DFT results

| Formula | Symmetry | Case | Theory | Calculated bandgap [eV] | expt. |
|---|---|---|---|---|---|
| Sn2PbSiO8 | Imm2 | on the lattice of Sn2GeSiO8 | evGW0@r²SCAN | 3.41 | - |
| KCd4Sb3 | P4/mmm, No. 123 | - | r²SCAN | 0.00 | - |
| Mo2RuCu | Cmmm, No. 65 | - | LDA (VWN)+SOC | 0.00 | - |
| ordered InAs0.8P0.2 | Imm2, No. 44 | - | HSE06 | 0.53 | - |
| AuPSeS | P1, No. 1 | - | HSE06+D3(BJ) | 0.47 | - |
| BaPb3S4 | Cmmm, No. 65 | - | HSE06 | 1.42 | - |
| CaClI | C2/m | - | evGW0@r²SCAN | 6.95 | - |
| zinc-blende BeTe | - | +6.75% shear strain between [110] and [001] | PBEsol+D3(BJ) | 1.30 | unstrained BeTe (F-43m): band gap = 2.8 eV |
| MgZnO2 | P-4m2 | - | SCAN | 2.46 | Mg0.5Zn0.5O (alloy): band gap = 4.5 eV (film) |
| Sb3Se2 | R-3m, No. 166 | on the lattice of Sb3Te2 | r²SCAN | 0.00 | - |
| scheelite ScVO4 | - | - | DD-r²SCANH | 4.38 | ScVO4 (I41/amd): optical gap = 3.49 eV (77 K, lowest band of the luminescence excitation spectrum) |
| ordered Si0.5Ge0.5 | P-4m2, No. 115 | +3% uniaxial strain along [100], other dimensions held | MGGAC | 0.88 | Si0.5Ge0.5 (alloy, amorphous): optical gap = 1.45 eV (film, hydrogenated a-Si,Ge:H, about 50 at.% Ge, glow discharge, Tauc plot) |